{"compound": "Co₂RuSi₆", "space_group": "P3̄m1, trigonal", "method": "MACE-MPA-0 (machine-learned potential)", "remark": "without LO-TO splitting", "highest zone-center phonon [cm⁻¹]": 355}
{"compound": "CdZnTe2", "space_group": "P3m1", "method": "MACE-MPA-0 (machine-learned potential)", "remark": "without LO-TO splitting", "highest zone-center phonon [cm⁻¹]": 156}
{"compound": "K₅Cl₄I", "space_group": "P4/mmm, tetragonal", "method": "PET-OMAD-S (machine-learned potential)", "remark": "without LO-TO splitting", "highest zone-center phonon [cm⁻¹]": 189}
{"compound": "Nb3Sb", "space_group": "Pm-3n", "system": "-2.4% biaxial strain in the (001) plane", "method": "CHGNet 0.3.0 (machine-learned potential)", "remark": "without LO-TO splitting", "highest zone-center phonon [cm⁻¹]": 206, "experiment": "unstrained Nb3Sb (Pm-3n): highest zone-centre phonon = 257 cm⁻¹ (single crystal, 283 K, Raman scattering)"}
{"compound": "InGa₃N₃Sb", "space_group": "Pmm2, orthorhombic", "method": "GFN1-xTB (tight binding)", "remark": "without LO-TO splitting", "highest zone-center phonon [cm⁻¹]": 496}
{"compound": "GaAlP2", "space_group": "R3m", "method": "DFT-PBEsol", "remark": "without LO-TO splitting", "highest zone-center phonon [cm⁻¹]": 437}
{"compound": "PbSe", "system": "two-dimensional structure", "method": "DFT-r2SCAN", "remark": "without LO-TO splitting", "highest zone-center phonon [cm⁻¹]": 178}
{"compound": "GeSi₃", "space_group": "P3m1, trigonal", "system": "+2% biaxial strain in the (10-10) plane, other dimensions held", "method": "PET-OMat-S (machine-learned potential)", "remark": "without LO-TO splitting", "highest zone-center phonon [cm⁻¹]": 467, "experiment": "Si0.75Ge0.25 (diamond-type random alloy, Fd-3m): highest zone-centre phonon = 502 cm⁻¹ (film, 300 K, Raman scattering)"}
{"compound": "Na₄MnTe₂Cl₂", "space_group": "I4/mmm, tetragonal", "method": "SevenNet-l3i5 (machine-learned potential)", "remark": "not the ground state; without LO-TO splitting", "highest zone-center phonon [cm⁻¹]": 256}
{"compound": "LiGaF₄", "space_group": "P4̄3m, cubic", "method": "PET-MAD-S 1.6 (machine-learned potential)", "remark": "without LO-TO splitting", "highest zone-center phonon [cm⁻¹]": 650}
{"compound": "Hf₄WC₅", "space_group": "R3̄m, rhombohedral", "method": "MACE-MPA-0 (machine-learned potential)", "remark": "without LO-TO splitting", "highest zone-center phonon [cm⁻¹]": 685}
{"compound": "TaBi₂VO₁₀", "space_group": "Amm2, orthorhombic", "method": "CHGNet 0.3.0 (machine-learned potential)", "remark": "without LO-TO splitting", "highest zone-center phonon [cm⁻¹]": 872}
{"compound": "Co₂NiSi₆", "space_group": "I4/mmm, tetragonal", "system": "-2.4% biaxial strain in the (001) plane", "method": "PET-OMat-S (machine-learned potential)", "remark": "without LO-TO splitting", "highest zone-center phonon [cm⁻¹]": 394}
{"compound": "wurtzite AlAs", "system": "+1% biaxial strain in the (0001) plane", "method": "PBE+D3(BJ)", "remark": "without LO-TO splitting", "highest zone-center phonon [cm⁻¹]": 360, "experiment": "unstrained AlAs (zinc blende, F-43m): highest zone-centre phonon = 363 cm⁻¹ (Raman)"}
{"compound": "MgTiO₃", "space_group": "Pm3̄m, cubic", "system": "at 8 GPa", "method": "PET-OMAD-S (machine-learned potential)", "remark": "without LO-TO splitting", "highest zone-center phonon [cm⁻¹]": 691, "experiment": "MgTiO3 (R-3) at ambient pressure: highest zone-centre phonon = 714 cm⁻¹ (powder, 293 K, Raman spectroscopy)"}
{"compound": "CsTlHBr", "space_group": "P4mm", "method": "DFT (LDA)", "remark": "without LO-TO splitting", "highest zone-center phonon [cm⁻¹]": 1098}